Formula; Symmetry; Case; experimental value; Method; Remark; Result
MnZn2Te3; Imm2; -; -; LDA; not the ground state; largest spin moment on one atom 4.079 μB
MnS; I-4m2; -0.75% biaxial strain in the (001) plane; unstrained MnS (α, Fm-3m): ordered moment = 5 μB (for Mn, low temperature, neutron diffraction); PBEsol; -; largest spin moment on one atom 3.880 μB
MnBi2Te4; R-3m; ε_biax = -1.5% in the (0001) plane; unstrained MnBi2Te4 (R-3m): ordered moment = 4.04 μB (for Mn, 10 K, neutron powder diffraction); LDA; -; largest spin moment on one atom 4.591 μB
RbZrFeAs2; I-4m2; ferromagnetic (110) sheets with alternating magnetization; -; PBEsol; -; "largest spin moment on one atom 2.432 μB; energy relative to the ferromagnetic start 111.7 meV per Fe atom"
CaFeSi2O6; C2/c; -1.5% uniaxial strain along [001]; -; PBEsol; -; "largest spin moment on one atom 3.585 μB; energy relative to the unstrained cell 1.392 meV/atom; uniaxial stress, positive in tension -2.539 GPa"
LiYFe; Pnma; -; -; PBE; -; largest spin moment on one atom 2.440 μB
MnN2O6; Pa-3; -; -; PBE; -; largest spin moment on one atom 4.837 μB
Mn2PbNb2O9; Cmc21; -; -; PBE+U; -; largest spin moment on one atom 3.960 μB